First-principles data

Q: What does r²SCAN give for monoclinic CaZnSi [C2/m]?
A: The mass density is 3.768 g/cc, the average nearest-neighbor distance is 2.667 Å, the a-axis lattice constant is 10.34 Å, the b-axis lattice constant is 4.345 Å, the lattice constant c is 7.231 Å and the conventional unit cell angle β is 133.6 °.

Task: estimate the GW (G0W0 from r²SCAN) result for K2Li4PSb [Pmm2].
Answer: calculated band gap 1.8 eV

Q: What does r²SCAN give for K3Cd2Cl7 [I4/mmm]?
A: The calculated direct band gap is 3.672 eV.

Q: What does GGA-PBEsol give for triclinic BaBS₃ [P1]?
A: The static dielectric constant ε0 is 10.

Q: What does GGA-PBEsol give for zinc-blende HgSe [F-43m] (+2% biaxial strain in the (110) plane) (remark: without LO-TO splitting)?
A: The highest Γ-point phonon frequency is 121 cm⁻¹.
In the lab, unstrained HgSe (F-43m) shows a highest zone-centre phonon of 133 cm⁻¹ (90 K, Raman scattering).

Task: estimate the GGA-PBEsol result for orthorhombic BaSI [Immm].
Answer: E_f -1.7 eV/atom

Q: What does HISS give for Cu2Al [Cmmm] (remark: doubtful: it relaxed to a cell whose proportions differ from the given one's by over 8%)?
A: The average DOS within approximately ±0.2 eV of the Fermi level is 0.151 states/eV per atom.

Task: estimate the HSE result for tetragonal Pt₄Pd₃In [I4/mmm] (fixed Pt₄Pd₃Al cell).
Answer: average DOS within approximately ±0.2 eV of the Fermi level 0.805 states/eV per atom

Q: What does GAM give for monoclinic In₃GaN₂As₂ [Cm] (ε_biax = -1% in the (010) plane) (remark: without LO-TO splitting)?
A: The highest Γ-point phonon frequency is 480 cm⁻¹.

Task: estimate the r²SCAN result for Zr4CdGa [I422] (-1% uniaxial strain along [110]).
Answer: volume 21 Å3/atom

Q: What does HSE give for orthorhombic Ti₅Ge [Cmmm] (fixed Ti₅Sn cell)?
A: The lowest zone-centre optic mode frequency (negative when imaginary) is 138.3 cm⁻¹.

Q: What does SevenNet-l3i5 (machine-learned potential) give for tetragonal Ru₂Cu₃ [I4/mmm]?
A: The volume is 13 Å3/atom.